{"compound": "Ir4Zn2SnGe", "space_group": "P4/mmm, tetragonal", "method": "r²SCAN", "volume per atom [A^3/atom]": 14.5}
{"compound": "C28H32N2Si2", "space_group": "P-1, triclinic", "method": "r2SCAN+rVV10", "volume per atom [A^3/atom]": 9.7}
{"compound": "Nb3Pd", "space_group": "Cmmm, orthorhombic", "method": "r²SCAN", "volume per atom [A^3/atom]": 17.1}
{"compound": "Sr3Cr2O8", "space_group": "P-1, triclinic", "method": "r2SCAN+U", "volume per atom [A^3/atom]": 13.9, "measured": "Sr3Cr2O8 (R-3m): volume = 13.89 Å³/atom (diffraction)"}
{"compound": "Fe2Pt", "space_group": "C2/m, monoclinic", "method": "r²SCAN", "volume per atom [A^3/atom]": 13.4}
{"compound": "Tl4Mg3MnF12", "space_group": "Im-3m, cubic", "method": "r2SCAN+U", "volume per atom [A^3/atom]": 14.0}
{"compound": "VPt2Al4", "space_group": "R-3m", "method": "r²SCAN", "volume per atom [A^3/atom]": 15.4}
{"compound": "CoSnGe", "space_group": "F-43m, cubic", "method": "r²SCAN", "volume per atom [A^3/atom]": 17.0}
{"compound": "C14H26AuF6N10Ni2O4P", "space_group": "P-1, triclinic", "method": "r2SCAN+rVV10", "volume per atom [A^3/atom]": 10.2}
{"compound": "PrPd2Si", "space_group": "Pnma, orthorhombic", "method": "r²SCAN", "volume per atom [A^3/atom]": 18.8}
{"compound": "Y2Mg2Zn15", "space_group": "R-3m, rhombohedral", "method": "r²SCAN", "volume per atom [A^3/atom]": 16.0}
{"compound": "Zr2TiNi2Pd2As4", "space_group": "Pm", "method": "r²SCAN", "volume per atom [A^3/atom]": 16.6}
{"compound": "Li2CuUS4", "space_group": "P2/m, monoclinic", "method": "r²SCAN", "volume per atom [A^3/atom]": 18.5}
{"compound": "Sr4AuZn3", "space_group": "Pmm2", "method": "r²SCAN", "volume per atom [A^3/atom]": 30.9}
{"compound": "Sc6Co2In", "space_group": "Immm, orthorhombic", "method": "r²SCAN", "volume per atom [A^3/atom]": 20.3}
{"compound": "Zr3Fe7Co2", "space_group": "R-3m", "method": "r²SCAN", "volume per atom [A^3/atom]": 14.1}